DFT results

According to r²SCAN, Mg₃Zr (P4/mmm) has a density of states within about 0.2 eV of the Fermi level of 0.576 states/eV per atom, a mean Fermi velocity of 5.198 10⁵ m/s, a Drude plasma energy (mean over directions) of 4.614 eV, a Drude plasma energy (in the basal plane) of 5.253 eV, a resistivity times mean free path, ρλ (mean over directions) of 14.06 10⁻¹⁶ Ω m² and a resistivity times mean free path, ρλ (in the basal plane) of 11.00 10⁻¹⁶ Ω m². According to r²SCANh, Ba₃As₂P₄N₈O₆ (P-1) has a theoretical smallest direct gap of 5.223 eV. According to r²SCAN, Ba₂CaSe₃ (P-3m1) has an electron effective mass of 0.42 m_e. According to HSE06, TiIrAgCu (F-43m) has a density of states within about 0.2 eV of the Fermi level of 0.527 states/eV per atom and a mean Fermi velocity of 5.069 10⁵ m/s. At the GFN1-xTB (tight binding) level, 1T-titanium(IV) sulfide (P-3m1) (+1.12% shear strain between [11-20] and [1-100]) shows a lowest optical phonon at the zone centre (negative if imaginary) of 221.5 cm⁻¹. At the PBEsol+SOC level, ordered Ba₀.₅Sr₀.₅AgP (P-3m1) (-1.2% biaxial strain in the (0001) plane) shows a volume of 23 Å³/atom. According to optPBE-vdW, ScAu₂Si₂ (I4/mmm) has a formation energy of -0.3 eV/atom. At the WC level, CaGeTe₂ (R-3m) shows a theoretical smallest direct gap of 1.490 eV. According to r²SCAN, palladium cobaltate (R-3m) (on the lattice of RhPdO2) has a density of states within about 0.2 eV of the Fermi level of 0.210 states/eV per atom, a mean Fermi velocity of 4.216 10⁵ m/s, a Drude plasma energy (mean over directions) of 3.158 eV, a Drude plasma energy (in the basal plane) of 3.858 eV, a resistivity times mean free path, ρλ (mean over directions) of 25.78 10⁻¹⁶ Ω m² and a resistivity times mean free path, ρλ (in the basal plane) of 17.27 10⁻¹⁶ Ω m². Experiment gives unstrained CoPdO2 (R-3m) a plasma energy of 0.285 eV (single crystal, along c, 295 K, polarized reflectance) and a plasma energy of 4.09 eV (single crystal, in the basal plane, Drude fit to the optical conductivity). At the HSE06 level, VRuP (F-43m) (on the lattice of VRuAs) shows a theoretical band gap of 1.2 eV. According to MS0, Ti₂MoS₄Se₂ (P-6m2) (remark: doubtful: it includes the strain energy of another functional's geometry) has a formation energy of -1.0 eV/atom. According to GGA-PBEsol, TaRuVN₃ (P3) has a theoretical band gap of 0.0 eV. At the EAM (force field) level, Co₂Ni₃Ag (P4/mmm) (+1.5% biaxial strain in the (001) plane) shows a volume of 12 Å³/atom. At the GLLB-SC level, Sr2SSe (P4/mmm) (-1.5% biaxial strain in the (110) plane) shows a theoretical smallest direct gap of 4.544 eV. According to MACE-MPA-0 (machine-learned potential), CsRbO₂Cl (Cm) has a volume of 31 Å³/atom. At the PET-OMat-S (machine-learned potential) level, AgCuIn₂Te₄ (I-42m) (-2% biaxial strain in the (001) plane) (remark: without LO-TO splitting) shows a highest zone-center phonon of 171 cm-1.